DFT results

- SnSi3Ge4 (P3m1): DFT (PBEsol) density of states within about 0.2 eV of the Fermi level 0.047 states/eV per atom
- cuprous chromite (R-3m): DFT-LDA (remark: not the ground state) volume 10 Å³/atom; vs observed: volume = 10.91 Å³/atom (diffraction)